Simulation summary

At the WC level, HfPd8 [I4/mmm] (uniaxial strain ∥ [001]: +3%) shows a density of states within about 0.2 eV of the Fermi energy of 0.972 states/eV per atom. According to GGA-PBEsol, Fe2AlB2 MAB phase (+3.6% uniaxial deformation along [100], cell otherwise fixed) has a net spin moment of 0.5 μB per atom. When Fe2AlB2 (Cmmm) is measured, the net moment is 0.48 μB/atom (at 2 K, by magnetometry, on a single crystal). According to HSE, B20 CrGe [P213] (at a pressure of 9 GPa) (remark: doubtful) has a mean atomic volume of 13 Å^3/atom. At the WC level, ordered Hf0.5Zr0.5C [P-3m1] shows a density of states within about 0.4 eV of the Fermi energy of 0.180 states/eV per atom. At the GGA-PBEsol level, PtCo5 [P-62m] shows a polycrystalline longitudinal elastic wave velocity v_l of 5.768 km/s, a S-wave velocity of the polycrystalline material of 3.076 km/s and a Θ_D (elastic) of 456.4 K. According to GGA-PBEsol, Zn2MgWO6 [P21/c] has a mean atomic volume of 10 Å^3/atom. At the r²SCAN level, Ta3Nb2Fe [Cmmm] (FM ordering) shows a formation energy from the elements of 0.1 eV atom⁻¹. According to PET-OMat-S (machine-learned potential), Pd5CuSn4 [P4/mmm] (remark: without LO-TO splitting) has an ω_max(Γ) of 167 1/cm. At the LDA level, WCo2Ni [P4/mmm] (remark: doubtful: the average over energy may be far from the value at the Fermi level itself, and can even change the other way) shows a density of states within about 0.2 eV of the Fermi energy of 0.509 states/eV per atom. At the GGA-PBEsol level, Au2TaSe [R-3m] shows a mass per unit volume of 13.66 g/cc, a ⟨d_NN⟩ of 2.697 Å, a cell parameter a of 3.635 Å, a length of lattice vector c of 20.84 Å and a mean distance between the tantalum site and the 6 closest atoms of 2.669 Å. At the r²SCAN level, ZnBi2 [P-3m1] (+5.4% shear, axes [1-100] and [0001]) shows an avg. Fermi velocity v_F of 7.721 10⁵ m/s and a tangential stress of 0.886 GPa. According to r2SCAN+rVV10, TlCuSe [P4/nmm] has an elastic tensor component C44 of 5.34 GPa and a ν (Hill average) of 0.394. At the r²SCAN level, Sn2LaPt [Cmcm] shows a formation energy from the elements of -0.9 eV atom⁻¹. According to PET-MAD-S 1.6 (machine-learned potential), InGaAl8As4P6 [Pm] has a mean atomic volume of 22 Å^3/atom. According to PET-OMat-S (machine-learned potential), Sn3P4 [P-43m] has a mean atomic volume of 26 Å^3/atom. According to MACE-MPA-0 (machine-learned potential), KHBr2 [I4/mcm] has a wavenumber of the lowest-lying optical phonon at the Brillouin zone centre (negative if imaginary) of 31.77 1/cm. At the DD-r2SCANH level, C2H4N2Se2 [P21/c] (at a pressure of 0.5 GPa) shows a theoretical E_g of 3.5 eV. At the MACE-MPA-0 (machine-learned potential) level, AcAgSO6 [P312] shows a wavenumber of the lowest-lying optical phonon at the Brillouin zone centre (negative if imaginary) of 68.72 1/cm. At the r²SCAN level, Pb5SnZnSe7 [R3m] shows a mean atomic volume of 28 Å^3/atom. According to GGA-PBEsol, Hf2Nb2CN [P3m1] has a formation energy from the elements of -0.9 eV atom⁻¹. At the HSE level, YGaPbSi [P4/mmm] shows an incompressibility of 63 GPa. According to r²SCAN, In3Se [I4/mmm] has a mass per unit volume of 6.633 g/cc, a ⟨d_NN⟩ of 3.208 Å, a cell parameter a of 4.536 Å, a length of lattice vector c of 20.61 Å and a shortest interatomic distance involving In of 3.207 Å. At the PET-MAD-S 1.6 (machine-learned potential) level, CsRb2Ag3As2 [R-3m] ((0001) plane strained biaxially by -1.5%) shows a mean atomic volume of 30 Å^3/atom. At the GGA-PBEsol level, MnFe7 [I4/mmm] (+1.8% shear, axes [100] and [001]) shows a net spin moment of 2.0 μB per atom.